DFT results

α-MoTe2 by DFT-LDA -> calculated minimum direct band gap 1.099 eV; vs expt.: smallest direct gap = 1.06 eV (spectroscopic ellipsometry)
C16 Zr2Fe(101) surface, 10.4 Å film by DFT (r2SCAN) -> E_vac − EF 3.8 eV
AlAgCu2 in P2/m, No. 10, gold incorporated on the silver sublattice, 25% Au by DFT (r2SCAN) -> average DOS within approximately ±0.4 eV of the Fermi level 0.271 states/eV per atom
LaNi2B2C in I4/mmm, No. 139 by DFT (PBEsol) -> formation energy from the elements -0.5 eV per atom
Li2Y in Fd-3m, No. 227, neutral vacancy on the lithium sublattice, 24-atom cell by DFT (r2SCAN) (remark: doubtful: the average over energy may be far from the value at the Fermi level itself, and can even change the other way) -> average DOS within approximately ±0.4 eV of the Fermi level 0.854 states/eV per atom
TaNbCN in R3m, (11-20) surface, 9.4 Å film by DFT (PBEsol) -> mean distance to the closest neighbouring atom 2.100 Å, separation of the film's two opposite outermost atomic planes 7.787 Å, shortest interatomic distance 2.030 Å
GaAl2AsSb2(010) surface in Imm2, No. 44, 12.7 Å film by DFT (PBEsol) -> γ_surf 0.7 J/m²
CdMgAlGa3O8 in R3m, No. 160 by DFT (PBEsol) -> cell volume per atom 11 Å^3/atom